cubic MoMn2Co (space group Fm-3m) | DFT-r2SCAN | mean Bader effective charge Q_B of Mo: 0.04 e | mean Bader effective charge Q_B of Mn: 0.22 e | mean Bader effective charge Q_B of Co: -0.49 e
Tl2SnF6 (space group P-3m1) | r2SCAN with spin–orbit coupling | E_g (r2SCAN+SOC): 4.64 eV
monoclinic Sc2WMn3 (space group C2/m) | DFT-r2SCAN | maximum spin moment within an atomic sphere: 3.17 μB
hexagonal Ce3MgAlS7 (space group P6_3) | DFT-r2SCAN | bulk modulus: 57 GPa
tetragonal CsCd4P3 (space group P4/mmm) | r2SCAN+rVV10 | electron effective mass in the ab plane: 0.19 m_e | electron effective mass along [001]: 7.0 m_e
tetragonal TaW2 (space group I4/mmm) | DFT-r2SCAN | partial DOS of Ta 5d states at E_F per eV and Ta atom: 0.33 | partial DOS of W 5d states at E_F per eV and W atom: 0.26
TlCaBrCl2 (space group Cmcm) | r2SCAN+rVV10 shifted to the HSE06 gap | direct-transition absorption onset at α = 1 × 10⁴ cm⁻¹: 4.78 eV | calculated absorption onset relative to the band gap: 0.04 eV | direct-transition absorption onset at α = 10 × 10⁴ cm⁻¹: 5.45 eV | 589 nm absorption coefficient due to k-conserving transitions: 0.00 per μm | η_max of an ideal 0.5 μm thick solar cell (direct transitions only): 0.0 %
orthorhombic La2Al3 (space group Fdd2) | DFT-r2SCAN | E_f: -0.44 eV per atom
C24H20BCs (space group I-42m) | r2SCAN+rVV10 | volume per atom: 11.0 Å³/atom; vs experiment: volume = 11.66 Å³/atom (295 K, diffraction)
VCoAs (space group Pnma) | DFT-HSE06 | calculated band gap: 0.00 eV
MoRhPt6 (space group C2/m) | DFT-r2SCAN | DOS at the Fermi level: 0.78 per eV per atom
orthorhombic SrAgPaS4 (space group Imma) | r2SCAN+rVV10 shifted to the HSE06 gap | calculated absorption onset relative to the band gap: 0.13 eV | direct-transition absorption onset at α = 10 × 10⁴ cm⁻¹: 2.31 eV | 589 nm absorption coefficient due to k-conserving transitions: 5.0 per μm | η_max of an ideal 0.5 μm thick solar cell (direct transitions only): 21.5 %
calcite lutetium borate (space group R-3c) | DFT-r2SCAN | elastic tensor component C11: 305 GPa | elastic tensor component C12: 128 GPa | elastic tensor component C13: 113 GPa | elastic tensor component C33: 182 GPa | elastic tensor component C44: 73.0 GPa | elastic tensor component C14: 31.0 GPa
monoclinic PtGa2Al8 (space group C2/m) | DFT-r2SCAN | unscreened free-carrier plasma energy ħω_p: 5.97 eV | smallest principal value of unscreened ħω_p: 4.70 eV | lowest-energy plasmon: 15.24 eV | plasmonic quality factor −ε_1/ε_2 at 633 nm: 0.56 | absorptance averaged over the solar spectrum in the opaque limit: 23 % | daylight transmission at 10 nm thickness: 10 %
CaMg14MnO16 (space group P4/mmm) | DFT-HSE06 | calculated band gap: 4.09 eV
monoclinic PtIr2(NH3)10Cl10 (space group C2/m) | r2SCAN+rVV10 shifted to the HSE06 gap | calculated absorption onset relative to the band gap: 0.28 eV | direct-transition absorption onset at α = 10 × 10⁴ cm⁻¹: 2.48 eV | 589 nm absorption coefficient due to k-conserving transitions: 0.50 per μm | η_max of an ideal 0.5 μm thick solar cell (direct transitions only): 14.1 %